{"compound": "delta′-NbN(10-10) surface", "space_group": "P6_3/mmc, #194", "system": "7.7-Å-thick slab", "method": "PBEsol", "D(E) averaged from about 0.2 eV below to about 0.2 eV above E_F [states/eV per atom]": 0.467}
{"compound": "CeAgSb2(100) surface", "space_group": "P4/nmm, #129", "system": "4.4-Å-thick slab", "method": "PET-OMat-S (machine-learned potential)", "specific surface energy [J/m²]": 0.61}
{"compound": "CsZrBr3", "space_group": "P63/mmc", "system": "(10-10) surface, 13.8 Å film", "method": "WC", "D(E) averaged from about 0.2 eV below to about 0.2 eV above E_F [states/eV per atom]": 0.514}
{"compound": "CuI", "space_group": "P4/nmm, #129", "system": "ultrathin sheet, 1-layer-thick film", "method": "LDA", "remark": "doubtful", "directionally averaged hole effective mass (harmonic mean) [m₀]": 0.684}
{"compound": "body-centered cubic Ta(111) surface", "system": "7.6-Å-thick slab", "method": "PBE", "remark": "doubtful: it includes the strain energy of another functional's geometry", "specific surface energy [J/m²]": 2.79, "experimental value": "Ta (Im-3m): mean surface energy 2.5 J/m² (solid at melting point)"}
{"compound": "VSn2S6", "space_group": "C2/m", "system": "sheet, 1 layer", "method": "PBE+D3(BJ)", "calculated band gap E_g [eV]": 0.00}
{"compound": "Sr2TiSnO6", "space_group": "I4/m, #87", "method": "rigid-ion Morse (force field)", "remark": "doubtful", "V/N [Å³/atom]": 12.7}
{"compound": "rock-salt ScN", "space_group": "Fm-3m", "system": "(001) surface, 6.8 Å film", "method": "WC", "ionization potential (IP) [eV]": 3.50}
{"compound": "Cs2SnI6(111) surface", "space_group": "Fm-3m, #225", "system": "20.9-Å-thick slab", "method": "revPBE+D3(BJ)", "specific surface energy [J/m²]": 0.20}
{"compound": "NbWSe4", "space_group": "P-6m2", "system": "neutral Nb-on-W antisite, 24-atom cell", "method": "PBE", "remark": "doubtful", "D(E) averaged from about 0.4 eV below to about 0.4 eV above E_F [states/eV per atom]": 0.525}
{"compound": "Pb2SSe(11-20) surface", "space_group": "P3m1, #156", "system": "7.6-Å-thick slab", "method": "SCAN", "conduction band minimum below the vacuum level [eV]": 3.07}
{"compound": "K3P(0001) surface", "space_group": "P6_3/mmc, #194", "system": "5.1-Å-thick slab", "method": "PBE", "specific surface energy [J/m²]": 0.21}
{"compound": "Zr2Ti2C3N", "space_group": "R3m", "method": "PET-OMat-S (machine-learned potential)", "isotropic shear modulus μ (Hill approximation) [GPa]": 162.3, "VRH Young's modulus [GPa]": 393.6, "C11 [GPa]": 444.3, "C12 [GPa]": 120.4, "C13 [GPa]": 123.0, "C33 [GPa]": 431.6}
{"compound": "BN", "space_group": "P-6m2, #187", "system": "ultrathin sheet, 5-layer-thick film", "method": "PBE0@PBE", "calculated band gap E_g [eV]": 6.39, "experimental value": "BN (P-6m2): optical gap 6.15 eV (nanostructure, 1 layer, 4 K, deep-UV reflectance contrast)"}
{"compound": "2H-MoTe2", "space_group": "P6_3/mmc, #194", "system": "ultrathin sheet, 2-layer-thick film", "method": "HSE03", "calculated direct band gap [eV]": 1.344, "experimental value": "MoTe2 (P63/mmc): smallest direct gap 1.06 eV (roughly, as the A exciton's energy, at an unstated temperature, by spectroscopic ellipsometry, on exfoliated multilayer flakes)"}
{"compound": "KBiTe2", "space_group": "R-3m, #166", "system": "As_Te, 1-in-14 doping, with -0.8% equibiaxial strain parallel to (0001)", "method": "LDA", "M_tot per cell [μB]": 0.903, "largest local magnetic moment (spin contribution) [μB]": 0.078}